{"compound": "Mg3CdSSeTe2", "space_group": "Cm", "system": "at 1 GPa", "method": "DFT-PBEsol", "static dielectric constant": 8.3}
{"compound": "ZrTaO4F", "space_group": "P2221", "method": "DFT-PBEsol", "static dielectric constant": 25.5}
{"compound": "SrLi2GeS2Se2", "space_group": "C2", "system": "(001) in-plane biaxial strain of +2%, no out-of-plane cell relaxation", "method": "DFT-r2SCAN", "static dielectric constant": 10.5}
{"compound": "SnNb2O6", "space_group": "C2/c", "system": "-4.5% biaxial strain in the (001) plane", "method": "DFT-r2SCAN", "static dielectric constant": 69.0}
{"compound": "BeZn4Se4Te", "space_group": "Cm", "method": "DFT-r2SCAN", "static dielectric constant": 9.6}
{"compound": "beta-BaHfP2O8", "system": "biaxially strained by -0.75% in the (0001) plane", "method": "DFT-PBEsol", "static dielectric constant": 14.7}
{"compound": "Sn4S7O", "space_group": "P1", "method": "DFT-PBEsol", "static dielectric constant": 11.1}
{"compound": "NaTlS", "space_group": "P3m1", "method": "DFT-PBEsol", "static dielectric constant": 12.1}
{"compound": "Na3SrCa2AsSb2", "space_group": "Amm2", "method": "DFT-PBEsol", "remark": "doubtful", "static dielectric constant": 18.5}
{"compound": "MgIn2S4", "space_group": "P-42m", "method": "BLYP", "static dielectric constant": 9.2}
{"compound": "Ba3CaTa2O9", "space_group": "P-3m1", "method": "DFT-PBEsol", "static dielectric constant": 73.0, "lab value": "static permittivity = 30 (ceramic, at microwave frequency)"}
{"compound": "MgGeN2", "space_group": "I-42d", "method": "DFT-PBEsol", "static dielectric constant": 9.4}
{"compound": "Ca3MgO4", "space_group": "Cmmm", "system": "uniaxial strain ε = -1.6% along [001]", "method": "DFT-r2SCAN", "static dielectric constant": 17.2, "lab value": "Ca3MgO4 (alloy, Fm-3m): static permittivity = 10 (film, 15 nm, capacitance-voltage)"}
{"compound": "ordered Ge2.5Si0.5N4", "space_group": "R-3m", "method": "DFT-PBEsol", "static dielectric constant": 14.9}
{"compound": "CsAgLi2Sn2S4", "space_group": "Cm", "method": "DFT-r2SCAN", "static dielectric constant": 10.1}
{"compound": "Rb2AgAsF6", "space_group": "Fm-3m", "system": "on the lattice of Rb2NaAsF6", "method": "N12", "static dielectric constant": 10.6}
{"compound": "Cs2Pd2PtSe4", "space_group": "Fmmm", "system": "+1.5% biaxial strain in the (010) plane, other dimensions held", "method": "DFT-r2SCAN", "static dielectric constant": 9.7}
{"compound": "NaCdClBr2", "space_group": "P21/m", "method": "r²SCAN+D3(BJ)-ATM", "static dielectric constant": 7.0}
{"compound": "Na3HF2", "space_group": "Immm", "system": "uniaxial strain ε = +1.6% along [001]", "method": "DFT-PBEsol", "static dielectric constant": 6.6}
{"compound": "RbMgTlF4", "space_group": "I4mm", "system": "-1.2% biaxial strain in the (001) plane", "method": "DFT-PBEsol", "static dielectric constant": 14.3}
{"compound": "Ti3CO8", "space_group": "P1", "method": "DFT-PBEsol", "static dielectric constant": 6.4}
{"compound": "MgGeSe2", "space_group": "P-3m1", "method": "DFT-PBEsol", "remark": "doubtful", "static dielectric constant": 53.1}
{"compound": "CsLuSe2", "space_group": "P63/mmc", "system": "fixed CsLuS2 cell", "method": "DFT-r2SCAN", "static dielectric constant": 10.3}
{"compound": "Be3ZnSeTe3", "space_group": "R3m", "method": "DFT-PBEsol", "static dielectric constant": 9.4}